GGA-PBEsol predicts that Ni4Pt3Co2Mn3 (P2/m) has a minimum first-shell coordination distance d_min of Pt of 2.557 angstrom and a distance from platinum to the furthest atom in its first coordination sphere of 2.663 angstrom.
r2SCAN+rVV10 predicts that Pt3SnHfSe10 (P3m1) has a calculated band-gap energy of 0.00 eV.
GGA-PBEsol gives Sn8Au2Ni3Co (Pm) an enthalpy of formation of -0.25 eV atom⁻¹.
HSE06 predicts that In9AuNi5 (P31m) has a volume per atom of 18.3 Å^3/atom.
LDA predicts that ScSiTe3 (P-31m) has a wavenumber of the lowest-lying optical phonon at the Brillouin zone centre (negative if imaginary) of 58.99 1/cm.
Experiment gives KMnSb (P4/nmm) an ordered moment of 4.1 μB (powder, for Mn, 11 K, neutron diffraction). DD-r2SCANH predicts that KMnSb (P4/nmm) has a calculated minimum direct band gap of 1.744 eV and a max. atomic spin moment m_s of 4.212 μB.
r²SCAN gives LiRb2I3Br6 (C2/m) a CBM effective mass of 0.89 m0.
r²SCAN gives Cu2TiScSi2 (P21/m) a density of electronic states g(E) within roughly 0.4 eV on either side of the Fermi level of 0.485 states/eV per atom.
r²SCAN gives Pt3Ta2 (Immm) a density of electronic states g(E) within roughly 0.2 eV on either side of the Fermi level of 0.505 states/eV per atom.
BEEF-vdW gives VIn2F6 (C2/m) (ferromagnetic (010) planes stacked antiferromagnetically) a calculated band-gap energy of 0.00 eV.
vdW-DF-cx predicts that RuBaO4 (I41/amd) has a net magnetic moment μ of 0.00 μB per atom.
GGA-PBEsol predicts that AlCuPt (Imma) (at p = 5 GPa) has a density of electronic states g(E) within roughly 0.2 eV on either side of the Fermi level of 0.369 states/eV per atom.
HSEsol predicts that In2K3Br5 (I4/mmm) has a calculated minimum direct band gap of 2.310 eV.
MS2 gives CuCPS (R3m) a calculated band-gap energy of 0.67 eV.
MACE-MPA-0 (machine-learned potential) predicts that GaZn3Sr (I4mm) has an enthalpy of formation of -0.30 eV atom⁻¹.
HSE06 predicts that Ca2I3Br (P-3m1) has a calculated minimum direct band gap of 3.639 eV and a m_h* (harmonic average over directions) of 0.697 m0.